| compound | space group | experiment | theory | remark | result |
|---|---|---|---|---|---|
| 8H-BaMnO3 | P63/mmc | BaMnO3 (P63cm): ordered moment = 1.31 μB (for Mn, at 1.7 K, by neutron diffraction, on a powder) | r2SCAN+U | - | maximum on-site magnetic moment 2.57 μ_B; Js 0.00 T; energy gain of the FM state over the most stable alternative spin configuration -71 meV per magnetic atom |
| Cs2IrOCl5 | Cmcm | - | r2SCAN | - | maximum on-site magnetic moment 0.79 μ_B; Js 0.00 T; energy gain of the FM state over the most stable alternative spin configuration -3 meV per magnetic atom |
| ZnMnCl4 | R-3m | - | r2SCAN+U+rVV10 | - | maximum on-site magnetic moment 4.47 μ_B; Js 0.00 T; energy gain of the FM state over the most stable alternative spin configuration -2 meV per magnetic atom |
| Cu2NiSiO5 | C2/m | - | r2SCAN+U | - | maximum on-site magnetic moment 1.71 μ_B; Js 0.00 T; energy gain of the FM state over the most stable alternative spin configuration -6 meV per magnetic atom |
| Y3Si2 | P4/mbm | - | r2SCAN+rVV10 | the magnetic order is undecided | maximum on-site magnetic moment 0.12 μ_B; Js 0.07 T; absolute spin polarisation at the Fermi level 14 % |
| CuZn2V2O8 | P-1 | - | r2SCAN+U | - | maximum on-site magnetic moment 0.68 μ_B; Js 0.00 T; energy gain of the FM state over the most stable alternative spin configuration -7 meV per magnetic atom |
| ScNb2O6 | P42/mnm | - | r2SCAN | - | maximum on-site magnetic moment 0.19 μ_B; Js 0.00 T; absolute spin polarisation at the Fermi level 0.00 %; energy gain of the FM state over the most stable alternative spin configuration -10 meV per magnetic atom |
| La11Ru4Cd9 | Cmmm | - | r2SCAN | the magnetic order is undecided | maximum on-site magnetic moment 0.17 μ_B; Js 0.02 T; absolute spin polarisation at the Fermi level 2 %; energy gain of the FM state over the most stable alternative spin configuration 0.0 meV per magnetic atom |
| FeAlTeO6 | P-31c | - | r2SCAN+U | - | maximum on-site magnetic moment 4.11 μ_B; Js 0.00 T; energy gain of the FM state over the most stable alternative spin configuration -20 meV per magnetic atom |
| MnAl3 | P63/mmc | - | r2SCAN+rVV10 | - | maximum on-site magnetic moment 2.75 μ_B; Js 0.48 T; absolute spin polarisation at the Fermi level 25 %; energy gain of the FM state over the most stable alternative spin configuration 4 meV per magnetic atom |
| VPt8 | I4/mmm | - | r2SCAN | the magnetic order is undecided | maximum on-site magnetic moment 0.58 μ_B; Js 0.01 T; absolute spin polarisation at the Fermi level 13 %; energy gain of the FM state over the most stable alternative spin configuration 2 meV per magnetic atom |
| GdSnTe | P4/nmm | - | r2SCAN | the magnetic order is undecided | maximum on-site magnetic moment 7.09 μ_B; Js 0.00 T; absolute spin polarisation at the Fermi level 0.00 %; energy gain of the FM state over the most stable alternative spin configuration -2 meV per magnetic atom |
| Sc2Mo | P4/nmm | - | r2SCAN+rVV10 | the magnetic order is undecided | maximum on-site magnetic moment 0.40 μ_B; Js 0.11 T; absolute spin polarisation at the Fermi level 23 %; energy gain of the FM state over the most stable alternative spin configuration 2 meV per magnetic atom |
| GdTl3 | Pm-3m | - | r2SCAN | - | maximum on-site magnetic moment 7.23 μ_B; Js 0.00 T; absolute spin polarisation at the Fermi level 0.00 %; energy gain of the FM state over the most stable alternative spin configuration -9 meV per magnetic atom |
| Fe6Ti4O15 | P-1 | - | r2SCAN+U | - | maximum on-site magnetic moment 3.89 μ_B; Js 0.00 T; energy gain of the FM state over the most stable alternative spin configuration -84 meV per magnetic atom |
| Fe2AlO4 spinel | Fd-3m | - | r2SCAN+U | - | maximum on-site magnetic moment 3.77 μ_B; Js 0.00 T; energy gain of the FM state over the most stable alternative spin configuration -4 meV per magnetic atom |
| spinel cadmium chromium selenide | Fd-3m | saturation magnetisation = 0.45 T (extrapolated to 0 K) | r2SCAN+rVV10 | - | maximum on-site magnetic moment 2.93 μ_B; Js 0.45 T; energy gain of the FM state over the most stable alternative spin configuration 16 meV per magnetic atom |
| Na2ReBr6 (sodium hexabromorhenate) | R-3 | - | r2SCAN+rVV10 | - | maximum on-site magnetic moment 2.00 μ_B; Js 0.00 T; energy gain of the FM state over the most stable alternative spin configuration -9 meV per magnetic atom |
| CrSF | Pmmn | - | r2SCAN+rVV10 | the magnetic order is undecided | maximum on-site magnetic moment 2.51 μ_B; Js 0.00 T; energy gain of the FM state over the most stable alternative spin configuration 0.0 meV per magnetic atom |
| TbNb2Fe9 | R-3m | - | r2SCAN | 4f moments left out | maximum on-site magnetic moment 2.69 μ_B; Js 1.26 T; absolute spin polarisation at the Fermi level 10 %; energy gain of the FM state over the most stable alternative spin configuration 33 meV per magnetic atom |
| InV3O8 | P1 | - | r2SCAN+U | - | maximum on-site magnetic moment 0.83 μ_B; Js 0.16 T |
| FeZn7 | Fm-3m | - | r2SCAN | - | maximum on-site magnetic moment 2.75 μ_B; Js 0.27 T; absolute spin polarisation at the Fermi level 0.00 %; energy gain of the FM state over the most stable alternative spin configuration 11 meV per magnetic atom |
| Mg3Fe8Cd | R3m | - | r2SCAN | - | maximum on-site magnetic moment 2.77 μ_B; Js 1.36 T; absolute spin polarisation at the Fermi level 56 %; energy gain of the FM state over the most stable alternative spin configuration 44 meV per magnetic atom |
| MnPt3O6 | Cmmm | - | r2SCAN+U | - | maximum on-site magnetic moment 4.29 μ_B; Js 0.00 T; energy gain of the FM state over the most stable alternative spin configuration -13 meV per magnetic atom |